Calculated properties

Compound, Space group, System, Method, Remark, Result, experimental value
Hg2GeTe4, "I-4, tetragonal", (100) in-plane biaxial strain of -3%, GAM, doubtful: the gap is so narrow that the bands may be crossed or inverted, calculated smallest direct gap 0.091 eV, "unstrained Hg2GeTe4 (I-4): band gap 0.4 eV (polycrystal, Goldsmid-Sharp estimate from the measured Seebeck maximum)"
In2B2PSb3, "P-4m2, tetragonal", -, DFT-HSE06, doubtful, calculated smallest direct gap 0.280 eV, -
BiInTlH, "P3m1, trigonal", -, TASK, -, calculated smallest direct gap 1.238 eV, -
La7YO12, Pm, -0.8% biaxial strain in the (001) plane, DFT-PBEsol, -, calculated smallest direct gap 2.559 eV, -
HfSrGe2O6, "F-43m, cubic", cell parameters taken from SrHfPb2O6, DFT-HSE06, -, calculated smallest direct gap 3.132 eV, -
Zn3Pb2S2Se3, "Imm2, orthorhombic", -, B3LYP, -, calculated smallest direct gap 2.057 eV, -
AgAsF4, "P4/mmm, tetragonal", -, vdW-DF-C09, -, calculated smallest direct gap 1.631 eV, -
K2TeBrCl5, "I4mm, tetragonal", +2.4% strain applied along the [100] axis, DFT-r2SCAN, -, calculated smallest direct gap 2.821 eV, -
AuCl3, "P21/c, monoclinic", -, DFT (LDA), -, calculated smallest direct gap 1.233 eV, -
Mo3Se4Te2, P3m1, at 3 GPa, HSE06+D3(BJ), -, calculated smallest direct gap 1.173 eV, -
Ba2NaO6At, "Fm-3m, cubic", -, DFT-HSE06, -, calculated smallest direct gap 2.892 eV, -
ZnCdPb2Se4, "Pm, monoclinic", -, B1WC, -, calculated smallest direct gap 2.460 eV, -
GeS2, "P21/c, monoclinic", -, MVS, -, calculated smallest direct gap 3.519 eV, -
SnC2O4, C2/c, "-1.5% biaxial strain in the (001) plane, other dimensions held", DFT-HSE06, -, calculated smallest direct gap 3.689 eV, -
AlBiPAs, "Cm, monoclinic", -, GW (G₀W₀@r2SCAN), -, calculated smallest direct gap 1.152 eV, -
C10H4N4S4, "P21/c, monoclinic", at p = 4 GPa, v2-sregTM, -, calculated smallest direct gap 1.582 eV, "C10H4N4S4 (P21/c) at ambient pressure: optical gap 2.61 eV (powder, diffuse reflectance)"
Ba2Ge2AsP3, "C2, monoclinic", -1.6% strain applied along the [001] axis, rVV10, -, calculated smallest direct gap 0.893 eV, -
ordered Al0.5Ga0.5N, "P-3m1, trigonal", -, M05, -, calculated smallest direct gap 4.385 eV; median energy of the optical transitions 10.65 eV, -
BaPb4Se5, Immm, -, WC, -, calculated smallest direct gap 1.024 eV, -
NaRbGeF6, "P312, trigonal", -, DFT-HSE06, -, calculated smallest direct gap 8.459 eV, -
Rh3IrHf4As4, "P-43m, cubic", -, vdW-DF-cx, -, calculated smallest direct gap 0.350 eV, -
tetragonal ZrO2, -, strained +1.5% in shear between [001] and [110], DFT-PBEsol, -, calculated smallest direct gap 4.097 eV, "ZrO2 (tetragonal, P42/nmc): smallest direct gap 5.87 eV (film, nanostructure, 5 nm layers in Al2O3 nanolaminate, Al2O3 absorption subtracted, optical transmission and reflection)"
BeP2, "P21/c, monoclinic", (010) in-plane biaxial strain of +1%, WC, -, calculated smallest direct gap 1.058 eV, -
HfSrF6, "R-3, rhombohedral", -, DFT-r2SCAN, -, calculated smallest direct gap 8.040 eV, -
C4H7I2NTe2, "Cc, monoclinic", +3.6% strain applied along the [001] axis, DFT-HSE06, -, "calculated smallest direct gap 2.809 eV; energy relative to the unstrained cell 0.409 meV/atom; uniaxial stress, positive in tension 0.179 GPa", -
Sr2AuAsO6, C2/m, +1.5% biaxial strain in the (010) plane, DSH, -, calculated smallest direct gap 4.288 eV, -
GaBPAs, "R3m, rhombohedral", -, DFT-HSE06, -, calculated smallest direct gap 2.031 eV, -
H3CdSBr3, "P1, triclinic", -, rev-vdW-DF2, -, calculated smallest direct gap 2.295 eV, -
ZnPbSTe, "I-4m2, tetragonal", cell parameters taken from PbCdSTe, DFT-HSE06, doubtful, calculated smallest direct gap 1.413 eV, -
anti-Ruddlesden–Popper Ca4As2O, -, -, DFT-HSE06, -, calculated smallest direct gap 2.206 eV, -
CsCNS, Pbcm, -, HSE06@PBE, -, calculated smallest direct gap 5.181 eV, -
thortveitite-type Sc2Ge2O7, "C2/m, monoclinic", at p = 6 GPa, DFT-HSE06, -, calculated smallest direct gap 6.617 eV; median energy of the optical transitions 11.48 eV, -